DFT results

compound & symmetry & system & experiment & method & remark & result \\
\hline
fluorite-type LuH2 & Fm-3m & +1% biaxial strain in the (111) plane & unstrained LuH2 (Fm-3m): volume = 10.62 Å³/atom (diffraction) & DFT-PBEsol & - & cell volume per atom 10.3 Å^3/atom \\
GeTiO$_{4}$ & Cmmm, #65 & - & - & DFT-PBE & without LO-TO splitting & top zone-centre optical mode 772 cm-1 \\